Calculated properties

Task: estimate the PET-OMat-S (machine-learned potential) result for antifluorite Na2Se (Fm-3m).
Answer: polycrystalline longitudinal sound velocity 4.027 km/s, S-wave velocity of the polycrystalline material 2.209 km/s and ΘD (elastic) 244.8 K

Task: estimate the GGA-PBE result for cubic PbZrO3.
Answer: polycrystalline longitudinal sound velocity 5.764 km/s, S-wave velocity of the polycrystalline material 3.154 km/s and ΘD (elastic) 427.9 K

Q: What does MACE-MPA-0 (machine-learned potential) give for Ca2OsGaO6 (#225) (remark: not the ground state)?
A: The polycrystalline longitudinal sound velocity is 6.371 km/s, the S-wave velocity of the polycrystalline material is 3.183 km/s and the ΘD (elastic) is 465.0 K.

Task: estimate the MACE-MPA-0 (machine-learned potential) result for PtGeAs (#216).
Answer: polycrystalline longitudinal sound velocity 3.986 km/s, S-wave velocity of the polycrystalline material 1.695 km/s and ΘD (elastic) 213.7 K

Task: estimate the PET-OMat-S (machine-learned potential) result for rock-salt CrN (remark: not the ground state).
Answer: polycrystalline longitudinal sound velocity 7.829 km/s, S-wave velocity of the polycrystalline material 4.672 km/s and ΘD (elastic) 745.9 K

Task: estimate the PET-OMat-S (machine-learned potential) result for ZrCd2 (#227).
Answer: polycrystalline longitudinal sound velocity 4.169 km/s, S-wave velocity of the polycrystalline material 2.233 km/s and ΘD (elastic) 266.4 K

Q: What does SevenNet-l3i5 (machine-learned potential) give for face-centered cubic Al?
A: The polycrystalline longitudinal sound velocity is 6.040 km/s, the S-wave velocity of the polycrystalline material is 2.538 km/s and the ΘD (elastic) is 335.9 K.
In the lab, it shows a longitudinal speed of sound of 6.42 km/s (298 K), a transverse speed of sound of 3040 m/s (298 K, rolled) and a Debye temperature of 385 K (calorimetric, Debye fit near T = 0.3 theta).

Q: What does PBEsol+D3(BJ) give for Mg3ZnSe4 (#221)?
A: The polycrystalline longitudinal sound velocity is 5.271 km/s, the S-wave velocity of the polycrystalline material is 3.100 km/s and the ΘD (elastic) is 383.6 K.

Task: estimate the GGA-PBE result for Mg7Ta (#225).
Answer: polycrystalline longitudinal sound velocity 5.161 km/s, S-wave velocity of the polycrystalline material 2.929 km/s and ΘD (elastic) 351.0 K

Q: What does PET-MAD-S 1.6 (machine-learned potential) give for rock-salt ScN (#225)?
A: The polycrystalline longitudinal sound velocity is 9.952 km/s, the S-wave velocity of the polycrystalline material is 6.273 km/s and the ΘD (elastic) is 918.0 K.
Experiment gives ScN (Fm-3m) a Debye temperature of 721 K.

Q: What does r2SCAN meta-GGA give for CsSnI3 (#221) (at the lattice parameters of CsSnBr3)?
A: The polycrystalline longitudinal sound velocity is 3.362 km/s, the S-wave velocity of the polycrystalline material is 1.646 km/s and the ΘD (elastic) is 161.1 K.

Q: What does optB88-vdW give for L21 TaRu2Al?
A: The polycrystalline longitudinal sound velocity is 6.001 km/s, the S-wave velocity of the polycrystalline material is 3.345 km/s and the ΘD (elastic) is 452.0 K.

Task: estimate the MEAM (force field) result for MnCo3 (Pm-3m).
Answer: polycrystalline longitudinal sound velocity 5.778 km/s, S-wave velocity of the polycrystalline material 2.916 km/s and ΘD (elastic) 435.5 K

Q: What does MACE-MPA-0 (machine-learned potential) give for K2VNbO6 (#225)?
A: The polycrystalline longitudinal sound velocity is 8.502 km/s, the S-wave velocity of the polycrystalline material is 4.966 km/s and the ΘD (elastic) is 709.2 K.

Q: What does MACE-MPA-0 (machine-learned potential) give for B2 TiRu?
A: The polycrystalline longitudinal sound velocity is 6.580 km/s, the S-wave velocity of the polycrystalline material is 3.465 km/s and the ΘD (elastic) is 472.3 K.

Q: What does SevenNet-l3i5 (machine-learned potential) give for cubic RbPbI3 (#221)?
A: The polycrystalline longitudinal sound velocity is 2.633 km/s, the S-wave velocity of the polycrystalline material is 1.215 km/s and the ΘD (elastic) is 109.6 K.

Task: estimate the vdW-DF-cx result for NaCl-type SnSe.
Answer: polycrystalline longitudinal sound velocity 3.971 km/s, S-wave velocity of the polycrystalline material 2.249 km/s and ΘD (elastic) 246.8 K
When SnSe (Pnma) is measured, the transverse speed of sound is 1250 m/s (ultrasonic pulse echo). When SnSe (phase not stated) is measured, the Debye temperature is 210 K (80 K). When SnSe (α, Pnma) is measured, the longitudinal speed of sound is 2717 m/s, or 2.717 km/s.

Task: estimate the r2SCAN meta-GGA result for CdO (#225).
Answer: polycrystalline longitudinal sound velocity 5.208 km/s, S-wave velocity of the polycrystalline material 2.541 km/s and ΘD (elastic) 359.7 K
As measured, it has a Debye temperature of 255 K (NaCl type, 298 K, diffraction, X-ray Debye-Waller factors).

Task: estimate the EAM (force field) result for face-centered cubic Cu.
Answer: polycrystalline longitudinal sound velocity 4.753 km/s, S-wave velocity of the polycrystalline material 2.317 km/s and ΘD (elastic) 340.4 K
In the lab, it shows a longitudinal speed of sound of 4759 m/s (293 K), a transverse speed of sound of 2260 m/s (mean value) and a Debye temperature of 345 K (approximate).

Task: estimate the PET-OMat-S (machine-learned potential) result for rock-salt InN (#225).
Answer: polycrystalline longitudinal sound velocity 5.758 km/s, S-wave velocity of the polycrystalline material 3.326 km/s and ΘD (elastic) 466.4 K
In experiments on InN (wurtzite, P63mc), the Debye temperature is 660 K (calorimetric, calorimetry).

Q: What does PET-OMat-S (machine-learned potential) give for β-CoAl?
A: The polycrystalline longitudinal sound velocity is 7.117 km/s, the S-wave velocity of the polycrystalline material is 4.067 km/s and the ΘD (elastic) is 594.5 K.
In experiments on CoAl (Pm-3m), the Debye temperature is 630 K (calorimetric, adiabatic low-temperature calorimetry).

Task: estimate the MACE-MPA-0 (machine-learned potential) result for CsCl-type HfOs.
Answer: polycrystalline longitudinal sound velocity 4.685 km/s, S-wave velocity of the polycrystalline material 2.552 km/s and ΘD (elastic) 328.1 K

Task: estimate the MACE-MPA-0 (machine-learned potential) result for vacancy-ordered double perovskite Cs2SnCl6 (Fm-3m).
Answer: polycrystalline longitudinal sound velocity 2.318 km/s, S-wave velocity of the polycrystalline material 1.374 km/s and ΘD (elastic) 139.0 K

Task: estimate the PET-OMAD-S+D3(BJ) (machine-learned potential) result for cubic perovskite CsPbI3.
Answer: polycrystalline longitudinal sound velocity 2.300 km/s, S-wave velocity of the polycrystalline material 1.216 km/s and ΘD (elastic) 112.6 K

Task: estimate the vdW-DF-C09 result for ZnO (#216).
Answer: polycrystalline longitudinal sound velocity 5.614 km/s, S-wave velocity of the polycrystalline material 2.024 km/s and ΘD (elastic) 300.6 K
When ZnO (P63mc) is measured, the longitudinal speed of sound is 6.33 km/s and the transverse speed of sound is 2.84 km/s (293 K). When ZnO (wurtzite, P63mc) is measured, the Debye temperature is 400 K (300 K).

Q: What does PET-OMat-S (machine-learned potential) give for SrPbRu2O6 (#225)?
A: The polycrystalline longitudinal sound velocity is 5.459 km/s, the S-wave velocity of the polycrystalline material is 2.698 km/s and the ΘD (elastic) is 387.4 K.

Task: estimate the WC result for Mg2Pb (Fm-3m).
Answer: polycrystalline longitudinal sound velocity 3.660 km/s, S-wave velocity of the polycrystalline material 2.115 km/s and ΘD (elastic) 234.5 K
In experiments on it, the Debye temperature is 244 K (300 K).

Task: estimate the PET-OMat-S (machine-learned potential) result for cubic ZnIn2S4 (#227).
Answer: polycrystalline longitudinal sound velocity 4.829 km/s, S-wave velocity of the polycrystalline material 2.552 km/s and ΘD (elastic) 302.6 K

Q: What does SevenNet-0 (machine-learned potential) give for pyrite-type PtAs2?
A: The polycrystalline longitudinal sound velocity is 4.046 km/s, the S-wave velocity of the polycrystalline material is 1.603 km/s and the ΘD (elastic) is 204.3 K.
When it is measured, the Debye temperature is 325 K (approximate).

Q: What does MACE-MPA-0 (machine-learned potential) give for Nowotny–Juza LiZnP?
A: The polycrystalline longitudinal sound velocity is 5.995 km/s, the S-wave velocity of the polycrystalline material is 3.505 km/s and the ΘD (elastic) is 460.3 K.

Q: What does SevenNet-0 (machine-learned potential) give for SnSiO4 (#216)?
A: The polycrystalline longitudinal sound velocity is 7.232 km/s, the S-wave velocity of the polycrystalline material is 3.049 km/s and the ΘD (elastic) is 361.7 K.

Task: estimate the SevenNet-0 (machine-learned potential) result for isoferroplatinum (Pt3Fe) (remark: not the ground state).
Answer: polycrystalline longitudinal sound velocity 4.304 km/s, S-wave velocity of the polycrystalline material 1.757 km/s and ΘD (elastic) 242.2 K